Computed values

Within SevenNet-l3i5 (machine-learned potential), monoclinic Al4N2PSb (space group Cm) is found to have a shear modulus (Hill average) of 24.01 GPa, a Young's modulus (Hill average) of 66.17 GPa, a Poisson's ratio (Hill average) of 0.378, a longitudinal speed of sound in a polycrystal of 5.605 km/s, a transverse speed of sound in a polycrystal of 2.483 km/s and an elastic Debye temperature of 335.5 K. PbMgSSe (space group R3m) was studied in PET-MAD-S 1.6 (machine-learned potential), where its volume equals 23.4 Å³/atom. Within DFT-LDA, tetragonal BeGeSb2 (space group I-42d) (remark: doubtful: the gap is so narrow that the bands may be crossed or inverted) is found to have a calculated smallest direct gap of 0.435 eV. cubic HfNiCuIn (space group F-43m) (biaxial ε∥ = -2%, (001) plane) was studied in optB86b-vdW, where its volume equals 15.4 Å³/atom. Within HISS+SOC, monoclinic ordered PtBr0.5Cl2.5I (space group Cm) is found to have a calculated band gap of 1.54 eV. rhombohedral Sb2Se2Te (space group R-3m) (+4.5% [11-20]/[0001] shear strain) was studied in r2SCAN+D3(BJ), where its lowest optical phonon at the zone centre (negative if imaginary) equals 46.25 cm⁻¹. C15 NbCr2 (uniaxial [110] strain of +2.4%, laterally clamped) was studied in DFT (PBEsol), where its lowest optical phonon at the zone centre (negative if imaginary) equals 183.5 cm⁻¹. trigonal SnZr3STe7 (space group P3m1) (biaxial ε∥ = -3.6%, (0001) plane) was studied in M06-SX, where its calculated band gap equals 0.00 eV. As measured, unstrained Pt (face-centered cubic, Fm-3m) has a resistivity of 10.6 μΩ cm. cubic Pt (space group Fm-3m) (biaxial ε∥ = +2.25%, (111) plane) was studied in DFT (PBEsol), where its resistivity at 300 K equals 8.5 μΩ cm. Within r2SCAN meta-GGA, trigonal Co2Sn2Ge (space group P-3m1) is found to have a volume of 16.1 Å³/atom. Within PET-OMat-S (machine-learned potential), rhombohedral ordered Mg0.5Cd0.5Se0.5Te0.5 (space group R3m) is found to have a volume of 31.6 Å³/atom. tetragonal SrFe2S4 (space group I4/m) was studied in MS-PBEl (remark: doubtful), where its electron effective mass equals 2.31 m_e. Within WC, hexagonal Ca3Al4Cd2 (space group P-62m) (remark: doubtful: it includes the strain energy of another functional's geometry) is found to have a formation energy of -0.30 eV/atom. orthorhombic Mo2Co5Pt (space group Amm2) was studied in EAM (force field) (remark: doubtful: it relaxed to a cell whose proportions differ from the given one's by over 8%), where its transverse speed of sound in a polycrystal equals 2.206 km/s and its elastic Debye temperature equals 316.5 K. Within DD-RSH-CAM+SOC, orthorhombic Ag2CdSiS2Se2 (space group Fmm2) is found to have a calculated band gap of 1.87 eV. tetragonal Na2CsNbO4 (space group I-42m) was studied in r2SCAN+D3(BJ) (remark: doubtful), where its hole mass (harmonic mean over directions) equals 2.366 m_e. Mg2Cd5STe6 (space group R3m) (+1.2% biaxial strain in the (0001) plane) was studied in r2SCAN meta-GGA, where its calculated smallest direct gap equals 0.940 eV. monoclinic PbMg2CdZn2Se6 (space group Cm) was studied in PET-OMat-S (machine-learned potential), where its formation energy equals -0.79 eV/atom. Experiment gives Mg0.5Zn0.5O (alloy, P63mc) a band gap of 4.5 eV (film). tetragonal ordered Mg0.5Zn0.5O (space group P4/mmm) (-0.5% uniaxial strain parallel to [110]) was studied in PBEsol+D3(BJ), where its calculated smallest direct gap equals 3.062 eV. tetragonal Ti3Mo2 (space group I4/mmm) was studied in vdW-DF3-opt1, where its formation energy equals -0.07 eV/atom. Within PET-MAD-S 1.6 (machine-learned potential), Hf4AuGa (space group I422) is found to have an elastic constant C44 of 83.11 GPa, a Poisson's ratio (Hill average) of 0.277, a longitudinal speed of sound in a polycrystal of 3.836 km/s, a transverse speed of sound in a polycrystal of 2.131 km/s and an elastic Debye temperature of 260.1 K. orthorhombic Cd2Al2O5 (space group Ima2) (in the Ca2Al2O5 lattice) was studied in r2SCAN meta-GGA, where its mean distance to the nearest neighbour equals 1.914 Å and its mean distance from the Cd site to its 7 nearest neighbours equals 2.417 Å. Within RS-DDH, rhombohedral CdIn2SnO6 (space group R3) (+3% uniaxial strain parallel to [1-100]) is found to have a calculated band gap of 2.92 eV. Within r2SCAN meta-GGA, tetragonal RuIr3 (space group I4/mmm) is found to have a formation energy of -0.03 eV/atom.